ScSbCl6 (R3) | HSE06 | computed minimum direct band gap: 4.38 eV
LiAl(TeO3)2 (P3m1) | PBEsol | computed minimum direct band gap: 4.16 eV
BaHgGeSe4 (Ama2) | HSE06 | computed minimum direct band gap: 2.12 eV; vs observed: band gap = 2.49 eV (powder)
BiScO4 (Cmmm) | HSE06 | computed minimum direct band gap: 1.75 eV
GaBrF (P2_1/c) | HSE06 | computed minimum direct band gap: 4.88 eV
Li2CuBr2Cl (Cmc2_1) | HSE06 | computed minimum direct band gap: 3.45 eV
CsScO2 (P63/mmc) | HSE06 | computed minimum direct band gap: 4.39 eV
TlGaF4 (C2/c) | HSE06 | computed minimum direct band gap: 5.58 eV | theoretical density: 6.39 g/cm^3 | energy relative to competing phases: -20 meV atom⁻¹
orthorhombic caustic soda | PBE0 | computed minimum direct band gap: 5.36 eV | theoretical density: 2.01 g/cm^3; vs observed: density = 2.03 g/cm³
BaMg2P2 (P-3m1) | r²SCAN | computed minimum direct band gap: 2.10 eV
indium monobromide (InBr) (Fm-3m) | r2SCAN+rVV10 | computed minimum direct band gap: 1.20 eV; vs observed: InBr (Cmcm): smallest direct gap = 2.33 eV (2 K, polarised reflection)
SrCN2 (I4/mcm) | HSE06 | computed minimum direct band gap: 4.47 eV
dipotassium ditelluride (KTe) (P6_3/mmc) | HSE06 | computed minimum direct band gap: 1.46 eV
metaboric acid (HBO2) (P1) | HSE06 | computed minimum direct band gap: 8.72 eV
CaAsS3 (P2_1/c) | HSE06 | computed minimum direct band gap: 3.32 eV
ZrNbO2Cl4 (P-1) | HSE06 | computed minimum direct band gap: 2.67 eV
cadmium monochloride (CdCl) (Immm) | HSE06 | computed minimum direct band gap: 3.23 eV
ZrIrBi (F-43m) | HSE06 | computed minimum direct band gap: 1.00 eV
BaSeS (Cc) | vdW-DF-cx | computed minimum direct band gap: 1.05 eV
BaCa2Bi2 (P-3m1) | r2SCANh | computed minimum direct band gap: 2.07 eV | theoretical density: 5.17 g/cm^3
Sn3SeS2 (P2_1/c) | HSE06 | computed minimum direct band gap: 1.37 eV | computed SOC-corrected band gap: 1.29 eV
Ca3CrN4 (P-42_1c) | HSE06 | computed minimum direct band gap: 2.16 eV
NaGeTaO5 (C2/c) | HSE06 | computed minimum direct band gap: 5.25 eV | theoretical density: 5.69 g/cm^3 | energy relative to competing phases: -31 meV atom⁻¹
potassium pentavanadate (K3V5O14) (P31m) | HSE06 | computed minimum direct band gap: 3.66 eV
Sc3Ni2PtBi3 (I-4m2) | HSE06 | computed minimum direct band gap: 0.31 eV
calcium magnesium nitride (CaMg2N2) (P-3m1) | HSE06 | computed minimum direct band gap: 3.26 eV; vs observed: band gap = 3.25 eV (powder, optical reflectance)
aluminium oxybromide (AlOBr) (Pmmn) | HSE06 | computed minimum direct band gap: 5.85 eV
InOOH-type scandium oxide hydroxide | HSE06 | computed minimum direct band gap: 6.42 eV
pyrite-type zinc disulfide | HSE06 | computed minimum direct band gap: 2.86 eV
rhenium ditelluride (ReTe2) (F-43m) | HSE06 | computed minimum direct band gap: 1.02 eV | computed SOC-corrected band gap: 0.31 eV
orthorhombic germanium(II) sulfide (Pnma) | HSE06 | computed minimum direct band gap: 1.71 eV; vs observed: smallest direct gap = 1.7 eV (single crystal, 20 K, photoreflectance)
AlSnO(BO3) (Pnma) | HSE06 | computed minimum direct band gap: 3.44 eV; vs observed: band gap = 3.73 eV (powder, UV/Vis diffuse reflectance)